Task: estimate the r2SCAN+rVV10 result for CaAl3(NO2)F12 (C2/m).
Answer: net magnetization 0.0 μB/atom

Task: estimate the r2SCAN result for the (131) surface of TaB (Cmcm).
Answer: surface energy 3.6 J/m^2

Task: estimate the HSEsol, of the electrons alone, at long wavelengths result for Cd2ZnSe2S (Cmc2_1).
Answer: birefringence δ 0.017 and refractive index n 2.413

Task: estimate the an optimally tuned hybrid (PBE-based) result for GaGeSe (R-3m).
Answer: tuned short-range exact-exchange admixture 26.3 % and spread of the Wannier function used for tuning 2.36 Å²

Task: estimate the r2SCAN result for YTaRhIrSb2 (I2_12_12_1).
Answer: incompressibility 144 GPa

Task: estimate the perturbation theory (r2SCAN) result for AgCd2InS4 (Cm).
Answer: electronic dielectric constant supplied to AMSET 6.1

Task: estimate the r2SCAN result for the (101) surface of HfTiNb4 (P4/mmm).
Answer: surface energy 2.0 J/m^2

Q: What does r2SCAN give for Os2IrB6 (Cmcm)?
A: The incompressibility is 321 GPa.

Q: What does a model fitted to full electron-phonon transport (PBEsol, on bands fitted to HSE06's, with spin-orbit coupling) give for CuBe2BS4 (I-42m) (carriers: electrons)?
A: The n-type PF_max (averaged over directions, model fitted to full electron-phonon matrix elements) is 19 μW/(cm K²).

Q: What does phonons at Γ and the response to a field (r2SCAN) give for Ag3Cu3P2S8 (P1)?
A: The low-frequency dielectric constant used as input to AMSET is 9.6 and the effective polar optical phonon energy ħω_po is 27 meV.

Q: What does r2SCAN give for Ba8Fe7GaSi4O28 (P1)?
A: The average O 1s screening shift is 1.72 eV.

Task: estimate the r2SCAN result for Fe5Co6Al (Immm).
Answer: ΔH_f -0.3 eV atom⁻¹

Task: estimate the r2SCAN result for Fe8Co7Ni (R3m).
Answer: incompressibility 202 GPa

Q: What does r2SCAN give for Li2Zr5N7 (C2/m)?
A: The room-temperature resistivity is 114 μΩ-cm.

Q: What does Boltzmann equation in PET-MAD, on a structure that the potential relaxed and DFT didn't give for LiIrGe (I4mm) (temperature: 300)?
A: The off-diagonal share of the lattice thermal conductivity at 300 K in an MLIP-based BTE calculation is 1.01 %, the four-phonon scattering fraction for heat-carrying phonons at 300 K (BTE, MLIP) is 4.4 %, the cutoff MFP giving half of the total lattice thermal conductivity at 300 K by the BTE with a machine-learned force field is 16.0 nm, the κ_ph(300 K) along a from Boltzmann transport with a machine-learned force field is 5.88 W/m-K, the phononic thermal conductivity κ_ph parallel to the crystallographic b axis at 300 K from the BTE with a machine learning potential (MLP) is 5.88 W/m-K and the κ_L,c(300 K) from MLIP + phonon BTE is 5.67 W/m-K.

Q: What does r2SCAN with independent particles and HSE06's gap, where absorption reaches 1 per μm give for Cu6Ge2HI6Br (P3m1)?
A: The photon energy at which the absorption coefficient reaches 1 μm⁻¹ is 0.99 eV.

Q: What does r2SCAN give for Sc3O4F (Cmcm)?
A: The ΔH_f is -3.8 eV atom⁻¹.

Task: estimate the r2SCAN+rVV10 result for PtTe5 (P-3m1).
Answer: average volume per atom 29 A^3/atom

Q: What does a model fitted to full electron-phonon transport (PBEsol, on bands fitted to HSE06's, with spin-orbit coupling) give for LiTaRhIn (F-43m) (carriers: holes)?
A: The optimal orientation-averaged p-type S²σ from a model fitted to full e-ph matrix elements is 33 μW/(cm K²).

Q: What does Ziman's formula (on r2SCAN's electron-phonon coupling, with PBEsol's spin-orbit correction) give for Hf2ZrTaB4 (Pm) (spin-orbit: if heavy)?
A: The temperature coefficient of the phonon-limited resistivity at 300 K (r2SCAN, with any spin-orbit correction) is 0.438 % per K.

Task: estimate the r2SCAN result for the (21-31) surface of Pr3Th4N7 (R3).
Answer: surface energy 1.4 J/m^2

Q: What does Boltzmann equation in the hybrid HSE06 give for RuGa3 (P4_2/mnm) (temperature: 300)?
A: The orientation-averaged phonon thermal conductivity at 300 K calculated with the HSE06 hybrid functional is 6.6 W/m-K, the phonon thermal conductivity κ_ph in the direction where it is lowest, from the Boltzmann equation with HSE06 at 300 K is 6.05 W/m-K, the κ_ph anisotropy ratio (max/min, 300 K, HSE06-BTE) is 1.12, the average fractional linewidth Γ/ω at T = 300 K from the HSE06 phonon BTE is 1.05 % and the ratio of coherences' conductivity κ_C to total lattice thermal conductivity at 300 K (Boltzmann equation, HSE06) is 4.07 %.
As measured, RuGa3 (P42/mnm) has a thermal conductivity of 7 W/(m K) (300 K, less the electrons' part, lattice part).

Q: What does r2SCAN+U give for MgMnF4 (P2/c)?
A: The modulus of rigidity (G) is 37 GPa and the Young modulus is 97 GPa.

Task: estimate the r2SCAN result for ScHfCu2 (Fm-3m).
Answer: average volume per atom 17 A^3/atom